* omega-phase titanium: CHGNet 0.3.0 (machine-learned potential) θD from elastic constants 118.4 K [lab value: Ti (phase not stated): Debye temperature 420 K (mostly from low-temperature calorimetry)]
* rhombohedral bismuth ferrite, -4.5% equibiaxial strain in (0001): PET-OMat-S (machine-learned potential) (remark: not the ground state) cell volume per atom 12 Å³/atom [lab value: unstrained BiFeO3 (R3c): volume 12.48 Å³/atom (diffraction)]
* Ni₄AgCuSn₂ [R3m]: PET-OMat-S (machine-learned potential) cell volume per atom 14 Å³/atom
* Sc₂GaN₃ [P3̄m1], -2.25% equibiaxial strain in (0001), other strain components zero: MACE-MPA-0 (machine-learned potential) strain energy 19.17 meV/atom, average in-plane stress (σxx + σyy)/2 (tensile > 0) -13.26 GPa